DFT results

When Al1 Ga1 Se4 Zn1 (space group Imma) is calculated with r2SCAN, the volume is 21 Å³/atom.
When NiAs-type aluminium phosphide (space group P6_3/mmc) is calculated with r2SCAN, the DOS within ~0.4 eV of EF is 0.146 states/eV per atom.
We ran PBEsol on Bi substituting for Rh in MgRhF6 (space group R-3) (1 in 4) (remark: doubtful) and found that its substitution energy E_sub is -2.2 eV.
We ran HSE06 on Zn2OSe (space group I-42d) and found that its calculated Eg (direct) is 1.780 eV.
When a Ta-for-W substitution (Ta_W) in Rh3 W1 (space group P6_3/mmc) (substituted fraction x = 1/6) is calculated with WC (remark: doubtful: it includes the strain energy of another functional's geometry), the substitution energy E_sub is -1.3 eV.
We ran r2SCAN+D3(BJ) on a sheet of Mo1 Re1 Se4 (space group Cm) (2 ML) and found that its cleaving energy is 0.5 J m⁻².
We ran r2SCAN+D3(BJ) on Al1 Fe1 I2 Y2 (space group Cm) and found that its calculated Eg is 0.0 eV.
We ran LDA on Al3 Ca2 Ir2 (100) (space group C2/m) (film thickness 9.4 Å) and found that its DOS within ~0.2 eV of EF is 0.622 states/eV per atom.
When C1 S3 Te3 Y8 (space group R-3m) is calculated with r2SCAN, the unit-cell parameter a is 7.982 angstrom and the lattice parameter c is 20.99 angstrom.
We ran PBEsol on C3 Mo1 N1 Ti3 (space group R3m) and found that its DOS within ~0.2 eV of EF is 0.371 states/eV per atom, its GH is 206.8 GPa, its isotropic Young's modulus in the Voigt–Reuss–Hill (VRH) scheme is 504.1 GPa, its C11 is 569.5 GPa, its C12 is 148.4 GPa and its C13 is 179.5 GPa.
When Al3 Ni1 Y1 (001) (space group Pnma) (film thickness 21.1 Å) is calculated with PBEsol, the surface formation energy is 1.8 J m⁻².
When Ir1 P1 Te1 (001) (space group P2_1/c) (film thickness 6.0 Å) is calculated with optPBE-vdW, the WF is 4.9 eV.
When a (101) film of Sc2O (about 12 Å thick) is calculated with PBEsol, the unit-cell parameter a is 4.349 angstrom, the lattice constant b is 10.53 angstrom, the mean nearest-neighbour distance is 2.149 angstrom and the separation of the outermost nuclei along the surface normal is 10.65 angstrom.
We ran PBEsol on an Ag-for-Pb substitution (Ag_Pb) in a sheet of At1 F1 Pb1 (substituted fraction x = 1/8) and found that its substitution energy E_sub is 2.0 eV.
We ran PET-OMat-S+D3(BJ) (machine-learned potential) on Pt1 S1 Se3 Zr1 (space group Cm) and found that its lowest ω_opt(Γ) (< 0 if imaginary) is 72.04 cm^-1.
We ran PBEsol on a neutral Sn interstitial (Sn_i) in Au3 Ge1 Sn4 Sr2 (space group P-4m2) (30 atoms per supercell, pure elements as reference) and found that its ΔEf is 2.3 eV.
When Ga2 In4 P1 Sb5 (space group C2) is calculated with PBEsol, the volume is 25 Å³/atom.
We ran HSE06 on K1 P1 Pb1 (11-20) (space group P6_3mc) (film thickness 6.2 Å) and found that its mean nearest-neighbour distance is 2.807 angstrom, its film thickness t from the outermost nuclear positions is 5.022 angstrom and its smallest interatomic separation is 2.580 angstrom.
When CuSeO3 (P21/c) is measured, the ordered moment is 0.73 μB (for Cu, the larger of two copper sites' moments, at 1.5 K, by neutron diffraction, on a powder and a single crystal). When perovskite copper(II) selenite is calculated with HSE12, the calculated electronic gap between occupied and empty levels is 3.999 eV and the highest spin magnetic moment among all atomic sites is 0.782 μ_B.
When a neutral vacant Al site (Va_Al) (site 7 of 7) in Al7 As3 In1 P5 (space group Cm) (periodic cell with 32 atoms) is calculated with r2SCAN (remark: doubtful: the cell, or its vacuum, may be too small for this result), the mean outward relaxation of the nearest neighbours around the defect is 0.304 angstrom and the largest host-atom relaxation distance is 0.908 angstrom.
When the (11-20) facet of calcium zirconium oxide (CaZrO3) (space group R3c) (film thickness 5.6 Å) is calculated with PBEsol, the surface formation energy is 1.2 J m⁻².
We ran HISS on Mo3 W5 (space group R32) (remark: doubtful) and found that its DOS within ~0.2 eV of EF is 0.279 states/eV per atom.
When Cu1 Mo4 Nb5 (space group P4/mmm) is calculated with r2SCAN, the unit-cell parameter a is 3.234 angstrom, the lattice parameter c is 15.64 angstrom, the density ρ is 9.254 g/cm³, the mean nearest-neighbour distance is 2.763 angstrom and the smallest interatomic separation is 2.724 angstrom.
When a neutral La interstitial (La_i) in La4 Ni1 Pd1 (space group P4/mcc) (periodic cell with 24 atoms) is calculated with PBEsol, the DOS within ~0.4 eV of EF is 1.136 states/eV per atom.
We ran r2SCAN+D3(BJ) on a sheet of Te6 V2 Zr1 (space group C2/m) (2 ML) and found that its cleaving energy is 0.4 J m⁻².
In the lab, NiWO4 (P2/c) shows an ordered moment of 2.25 μB (single crystal, for Ni, single-crystal neutron diffraction). When nickel(II) tungstate (NiWO4) (space group P2/c) is calculated with AK13 (remark: not the ground state), the highest spin magnetic moment among all atomic sites is 1.666 μ_B.
When N1 Sb1 Ti2 (10-10) (space group P6_3/mmc) (film thickness 13.9 Å) is calculated with PET-OMAD-S (machine-learned potential), the surface formation energy is 1.8 J m⁻².
When Ca1 N6 Y3 Zr2 (100) (space group C2/m) (film thickness 21.3 Å) is calculated with HSE12s, the calculated Eg is 0.0 eV.
When the (010) surface of YPt2In (space group P21/m) (8.7 Å film) is calculated with WC, the DOS within ~0.2 eV of EF is 0.445 states/eV per atom.
We ran LDA on Ca1 Ga3 Rh1 (space group I4mm) (remark: doubtful: it includes the strain energy of another functional's geometry) and found that its formation enthalpy is -0.6 eV per atom.
When a Sn-for-In substitution (Sn_In) in inverse perovskite Ti3InN (substituted fraction x = 1/8) is calculated with LDA (remark: doubtful: the moment doesn't fit the electron count, so bands are partly filled on this k-mesh), the total magnetic moment per cell is 0.609 μ_B and the highest spin magnetic moment among all atomic sites is 0.028 μ_B.
When Cd1 Ge1 K2 Se4 (space group I-42m) is calculated with SCAN, the hole effective mass (harmonic mean over directions) is 0.960 m0.